We ran r2SCAN+rVV10 on cesium rubidium protactinium fluoride (CsRbPaF7) [Cmme, orthorhombic] and found that its computed band-gap energy is 4.79 eV.
We ran r2SCAN+U on cesium iron molybdenum bromide (CsFeMoBr6) [C2, monoclinic] and found that its computed band-gap energy is 2.31 eV.
When (C4H8O2)(Br2)2 [C2/m, monoclinic] is calculated with r2SCAN+D4, the computed band-gap energy is 2.63 eV.
We ran r2SCAN+rVV10 on CsRbO [P21/m] and found that its computed band-gap energy is 1.90 eV.
When strontium indium aluminum selenide (SrInAlSe4) [Ama2, orthorhombic] is calculated with r2SCAN+rVV10, the computed band-gap energy is 2.72 eV.
We ran DFT-r2SCAN on Ca2CuAs2 [P63/mmc] and found that its computed band-gap energy is 0.00 eV.
We ran DFT-r2SCAN on Li2ReO3 [C2/m] and found that its computed band-gap energy is 0.98 eV.
When NaMgF3 [Cmcm] is calculated with DFT-HSE06, the computed band-gap energy is 9.25 eV.
We ran DFT-HSE06 on CdB2O4 [Ama2, orthorhombic] and found that its computed band-gap energy is 5.26 eV.
When rubidium potassium arsenide (Rb2KAs7) [R3, rhombohedral] is calculated with HSEsol, the computed band-gap energy is 2.13 eV.
We ran rev-vdW-DF2 on rock-salt SnTe [Fm-3m, cubic] and found that its computed band-gap energy is 0.00 eV. In experiments on it, the band gap is 0.2 eV.
We ran DFT-r2SCAN on C16 Zr2Ni [I4/mcm] and found that its computed band-gap energy is 0.00 eV. Experiment gives it a band gap of 0 eV (a metal, no gap).